According to DSH, NaCrSe₂ [P3̄m1, trigonal] (at a pressure of 4.5 GPa) has a calculated bandgap energy of 1.9 eV.

According to DD-RSH-CAM, Bi₂WO₆ [Aea2, orthorhombic] (biaxially strained by -2% in the (100) plane) has a calculated bandgap energy of 3.9 eV.

According to HISS, Ti₄IrNiAl₆ [Imm2, orthorhombic] has a calculated bandgap energy of 0.0 eV.

According to r2SCAN0, ZnSnP₁₄ [Pnma, orthorhombic] (under uniaxial strain of -3% in the [010] direction) has a calculated bandgap energy of 2.6 eV. Experimentally, unstrained ZnSnP14 (Pnma) has a band gap of 1.6 eV.

At the r2SCAN+D3(BJ) level, HP1-SiS2 [P21/c] (-2.4% uniaxial strain along [001]) shows a calculated bandgap energy of 3.4 eV.

According to PBEsol+SOC, Ca₃RuFe₂O₉ [P4/mmm, tetragonal] (in the Sr₃RuFe₂O₉ lattice) has a calculated bandgap energy of 0.0 eV.

At the PBEsol level, Zr₅NiZn₄ [P4/mmm, tetragonal] shows a calculated bandgap energy of 0.0 eV.

At the SCAN+rVV10 level, Ti₂Fe₂Ir₂SnAl [P4̄m2, tetragonal] (under uniaxial strain of -2% in the [110] direction) shows a calculated bandgap energy of 0.0 eV.

At the PBEsol+DMFT level, RuCoCuAl [P4mm, tetragonal] ([001]–[110] shear strain: +1.5%) shows a calculated bandgap energy of 0.0 eV.

At the PBEsol level, AlN [Fm3̄m, cubic] (under uniaxial strain of +1.5% in the [001] direction) shows a calculated bandgap energy of 4.4 eV. As measured, unstrained AlN (hexagonal) has a band gap of 6.2 eV (300 K, direct).

At the optPBE-vdW level, RuPdPt6Ge4 [Pm] shows a calculated bandgap energy of 0.0 eV.

At the OFR2 level, NbNi₃ [P6₃/mmc, hexagonal] shows a calculated bandgap energy of 0.0 eV.

According to r2SCANh, In₂Al₄As₅Bi [P3m1, trigonal] (-2.25% biaxial strain parallel to (0001), zero out-of-plane strain) has a calculated bandgap energy of 0.8 eV.

According to r²SCAN, Pb₄SnSe₂Te₃ [Imm2, orthorhombic] (biaxially strained by +1.5% in the (010) plane) has a calculated bandgap energy of 0.7 eV.

According to HSE06, SrAgAuSiTe₃Se [P1, triclinic] has a calculated bandgap energy of 1.2 eV.

According to HSE12s, SrPdCuZn [R3m] (on the lattice of SrNiCuZn) has a calculated bandgap energy of 0.0 eV.